Calculated properties

r2SCAN+rVV10 gives Al2LaO6Sc [Imm2] a calculated bandgap energy of 4.2 eV. hybrid DFT (HSE06) predicts that the Li2O3Zr(010) surface [Cmmm] (d_slab = 14.2 Å) has a calculated bandgap energy of 5.3 eV. As measured, bulk Li2O3Zr (C2/c) has a smallest direct gap of 5.5 eV (powder, UV-vis diffuse reflectance). hybrid DFT (HSE06) gives the MgZn2Zr(110) surface [P4/mmm] (d_slab = 8.7 Å) a calculated bandgap energy of 0.0 eV. HISS predicts that the CrN3Sr2(001) surface [P-1] (d_slab = 12.1 Å) has a calculated bandgap energy of 2.8 eV. HSE12s gives LaPt3Sb [I4mm] a calculated bandgap energy of 0.0 eV. HISS gives La3N4Sm [Pm-3m] (remark: doubtful: the run may have ended in a false, metastable or unconverged electronic or spin state) a calculated bandgap energy of 0.0 eV. sX-LDA gives AgOPS3Zn [P1] a calculated bandgap energy of 3.3 eV. hybrid DFT (HSE06) predicts that the (010) surface of Pb5Sn2S7 [P-1] (13.0 Å film) has a calculated bandgap energy of 1.4 eV.